crystal & space group & system & method & result & observed \\
\hline
Ti₃ON(010) slab & Imm2 & - & r2SCAN meta-GGA & work function Φ 3.16 eV & - \\
Cd₁₁Ge₂Te₁₁ & Pmm2 & - & HSE06 hybrid DFT & computed Eg^dir 0.95 eV; computed band gap with SOC 0.77 eV & - \\
Be2GeO4 & I-4 & - & r²SCAN, quasi-harmonic to first order & r²SCAN orientation-averaged coefficient of linear thermal expansion at 300 K 4.0 10⁻⁶/K; mean linear CTE (300–1000 K, r2SCAN) 6.6 10⁻⁶/K; mode-averaged Grüneisen parameter at 300 K calculated with the r²SCAN functional 0.64; thermal pressure coefficient αK_T at 300 K calculated with r²SCAN 1.70 MPa/K & - \\
Na₃(CN₂)(N₃) & Pm3̄m & - & r2SCAN meta-GGA & total (electronic + ionic) dielectric constant 6.1 & - \\
AgTe4 & R-3m & - & G0W0@r²SCAN & hot-electron lifetime at 2 eV (G0W0) 5.7 fs; electron IMFP at 2 eV (G0W0) 3.4 nm; electron IMFP at 5 eV (G0W0) 2.0 nm; inelastic lifetime τ of 2 eV holes in the G0W0 approximation 5.7 fs; G0W0 hole inelastic mean free path at 2 eV 5.1 nm & - \\
Y₄AsS₃ & I4/mmm & - & r2SCAN meta-GGA & cell volume per atom 22.0 Å^3/atom & - \\
Sc₆O₅N & C2/m & - & r2SCAN meta-GGA & Fermi-surface variation of the superconducting energy gap Δ calculated with r2SCAN 57 %; r2SCAN superconducting coherence length in the clean limit 167 nm; defect-free London length λL 46 nm; electron–phonon coupling constant times mean square phonon energy in r2SCAN 752 meV²; Allen-Dynes logarithmic average frequency ωln calculated with the r2SCAN functional 34.0 meV & - \\
Cu2Al2Te3Se & C2 & - & DD-RSH-CAM with spin-orbit coupling & computed energy gap 2.29 eV & - \\
Bi₂SiTe₄ & R3̄m & - & derived from perturbation theory for the dielectric response (r²SCAN) & highest principal index of refraction 6.16; average transverse effective charge of bismuth 6.70 e & - \\
intermetallic AcSn₃(111) slab & Pm3̄m & - & DFT-LDA & γ_surf 0.64 J/m^2 & - \\
Ba2SiSb4 & C2/m & - & r2SCAN meta-GGA & net magnetic moment μ 0.00 Bohr magnetons per atom & - \\
Sr₂GeMoO₆ & P4/mmm & - & r²SCAN+rVV10 & elastic shear modulus 107 GPa; Young modulus 269 GPa & - \\
CuAu-type MgIn & - & - & DFT (PBEsol) & cell volume per atom 22.5 Å^3/atom & volume 23.03 Å³/atom (diffraction) \\
LiMg₄Cu₄Ge₄ (lithium magnesium copper germanide) & P4̄2m & - & r²SCAN+rVV10, for the best-conducting or the mean polarisation & lowest plasmon energy ħω_p (highest-conductivity or averaged polarization) 1.90 eV & - \\
Ti2Nb & P6/mmm & - & r2SCAN meta-GGA & enthalpy of formation 0.08 eV atom⁻¹ & - \\
intermetallic Hf₂Fe₃Co & R3̄m & - & r2SCAN meta-GGA & cell volume per atom 14.3 Å^3/atom & - \\
Cu3Au-type Mg₃In(100) slab & - & - & r2SCAN meta-GGA & γ_surf 0.80 J/m^2 & - \\
intermetallic Rb₂InAlSn₄ & P2₁ & - & HSE06 hybrid DFT & computed energy gap 0.73 eV & - \\
GeSb2Te4 & C2/m & - & r²SCAN+rVV10 & elastic shear modulus 22 GPa; Young modulus 53 GPa & - \\
MgPt₂O₄ (magnesium platinum oxide) & P4₂/mmc & (100) surface & r2SCAN meta-GGA & γ_surf 0.01 J/m^2 & - \\
zinc-blende GaAs & F-43m & - & strained cells' stresses (r²SCAN) & P-wave modulus M as provided to AMSET 136 GPa & - \\
AgCuZnSiTe₄ & I4̄ & - & r²SCAN+rVV10 & density 5.81 g/cm^3; formation energy with respect to competing phases 3 meV/atom; cohesive energy (E_coh) 3.18 eV atom⁻¹ & - \\
ScCr(BO3)2 & R-3 & (01-12) surface & r²SCAN+U & γ_surf 1.29 J/m^2 & - \\
TbYSe₂ (terbium yttrium selenide) & R3̄m & (101̄4) surface & r2SCAN meta-GGA & work function Φ 2.71 eV & - \\
TaMoCN & Cm & - & r2SCAN meta-GGA & net magnetic moment μ 0.00 Bohr magnetons per atom & - \\
InAs & Pbam & temperature: 300, grain: 50 & r²SCAN+rVV10 & maximum directional lattice thermal conductivity at 300 K from the Boltzmann transport equation with r2SCAN 11.79 W/mK; isotope-pure κph at T = 300 K, averaged over directions (BTE, r2SCAN) 9.15 W/mK; Γ_4ph/Γ_total of heat-carrying phonons at 300 K (r2SCAN, BTE) 18.1 %; κ-weighted median phonon MFP (r2SCAN, BTE, 300 K) 147.2 nm; lattice thermal conductivity along the a axis at 300 K from the Boltzmann transport equation with r2SCAN 7.45 W/mK; phonon thermal conductivity along b at 300 K from r²SCAN Boltzmann transport calculations 8.19 W/mK & InAs (zincblende, F-43m): thermal conductivity 26 W/(m K) (298 K) \\
WTe₂ (tungsten telluride) & P6₃/mmc & - & r2SCAN meta-GGA & computed Kane parameter Ep for the transition across the lowest direct bandgap 0.95 eV & - \\
RbLiNb2Se4 & P-3m1 & - & r²SCAN+rVV10 & density 5.94 g/cm^3; formation energy with respect to competing phases 37 meV/atom; cohesive energy (E_coh) 4.55 eV atom⁻¹ & - \\
KNaCu6S4 & Cm & - & HSE06 hybrid DFT & computed Eg^dir 1.43 eV & - \\
Cu3TeS2 & Imm2 & - & r2SCAN meta-GGA & cell volume per atom 19.4 Å^3/atom & - \\
intermetallic NbV₂(100) slab & Fd3̄m & - & r²SCAN+rVV10 & work function Φ 3.95 eV & - \\
Tl2VO3 & P21/m & - & r²SCAN+U & enthalpy of formation -1.67 eV atom⁻¹ & - \\